crystal & symmetry & system & theory & remark & result & measured \\
\hline
CuAu-I-type GaSb₀.₅As₀.₅ & - & under biaxial strain of +2.25% in the (100) plane, other dimensions fixed & DFT-r2SCAN & - & ⟨dNN⟩ 2.562 Å; minimum first-shell distance around As 2.526 Å; longest As–neighbour distance in the first coordination sphere 2.549 Å & - \\
Na₂HCl & R3̄m, no. 166 & - & DFT-PBE & - & formation energy -0.97 eV atom⁻¹ & - \\
GeSb₂SeTe₃ & - & sheet, uniaxial ε = +1% along the shortest lattice translation & DFT-HSE06 & - & theoretical minimum vertical band gap 0.691 eV & - \\
InC & Fm3̄m, no. 225 & - & DFT-r2SCAN & - & theoretical energy gap 0.00 eV & - \\
TaMo2CrN4 & P3m1 & at 6 GPa & DFT-PBE & doubtful & theoretical energy gap 0.00 eV & - \\
Mn3CuAu2Sn2 & Amm2 & +2% uniaxial strain along [100], other dimensions held & vdW-DF-C09 & - & density of states N(E) averaged over approximately EF ± 0.2 eV 0.744 states/eV per atom; spin polarization near the Fermi level -33.23 %; maximum spin magnetic moment on a single atom 3.263 μB; energy relative to the unstrained structure 3.795 meV/atom; σ_uniaxial (tensile > 0) 3.102 GPa & - \\
diplatinum silicide & P6̄2m, no. 189 & (0001) plane strained biaxially by -4.5% & r2SCAN+SOC & - & mean atomic volume 14.4 Å^3/atom & unstrained Pt2Si (I4/mmm): volume 15.49 Å³/atom (diffraction) \\
ordered K₀.₅Li₀.₅MnO₂ & Pmm2, no. 25 & - & DFT-PBEsol & - & formation energy -1.71 eV atom⁻¹ & - \\
titanium orthosilicate & F4̄3m, no. 216 & - & DFT-r2SCAN & doubtful & hole effective mass mh* harmonically averaged over directions 1.657 mₑ & - \\
L12 TiPt₃ & Pm3̄m, no. 221 & - & DFT-r2SCAN & doubtful: the k-mesh, or the interpolation on it, may be too coarse & density of states N(E) averaged over approximately EF ± 0.2 eV 0.322 states/eV per atom & - \\
NaBiSSe & R3m, no. 160 & - & HSE06@PBE & - & theoretical minimum vertical band gap 2.053 eV & - \\
SnPbCd₂Zn₄Te₈ & Pm, no. 6 & (010) plane strained biaxially by +1.2% & DFT-PBE & - & theoretical energy gap 0.89 eV & - \\
ordered Sc₀.₅Al₀.₅N & P4/mmm, no. 123 & - & DFT-PBEsol & - & mean atomic volume 10.0 Å^3/atom & - \\
rhombohedral BiFeO3 & R3c & at 2 GPa & DFT-r2SCAN & - & mean atomic volume 12.2 Å^3/atom & BiFeO3 (R3c) at ambient pressure: volume 12.40 Å³/atom (10 K, diffraction) \\
MnFeV₂O₇ & C2, no. 5 & - & DFT-PBE & - & net magnetic moment μ 0.82 μ_B/atom & - \\
B₂NP & R3m, no. 160 & - & DFT-PBEsol & - & lowest optical phonon frequency at Γ (imaginary shown as negative) 289.3 cm⁻¹ & - \\
ordered In₀.₂₅Ga₀.₅Al₀.₂₅Sb & Pmm2, no. 25 & - & DFT-r2SCAN & - & lattice parameter a 4.416 Å; lattice parameter b 4.420 Å; cell parameter along the c axis 12.50 Å; mass density 5.228 g/cm3; ⟨dNN⟩ 2.689 Å; minimum first-shell distance around Ga 2.668 Å & - \\
ordered Ga₀.₅Al₀.₅N & P3m1, no. 156 & (0001) plane strained biaxially by -0.8% & DFT-r2SCAN & - & CBM effective mass 0.28 mₑ & - \\
RbK2FeF5 & P4/mbm & - & PBE+U & - & net magnetic moment μ 0.44 μ_B/atom & - \\
K2CoTiO4 & Pmm2 & - & MACE-MPA-0 (machine-learned potential) & - & mean atomic volume 13.2 Å^3/atom & - \\
HfCoNiSi₂ & I4̄m2, no. 119 & (100) plane strained biaxially by -0.75% & DFT-PBE & - & net magnetic moment μ 0.16 μ_B/atom & - \\
In3PAs2 & I-4m2 & - & DFT-r2SCAN & - & mean atomic volume 27.5 Å^3/atom & - \\
ordered Ge₁.₅Sn₁.₅N₄ & P6̄, no. 174 & - & DFT-PBEsol & doubtful & hole effective mass mh* harmonically averaged over directions 1.779 mₑ & - \\
tausonite (strontium titanium trioxide) & - & - & revTPSS & - & hole effective mass mh* harmonically averaged over directions 1.121 mₑ & - \\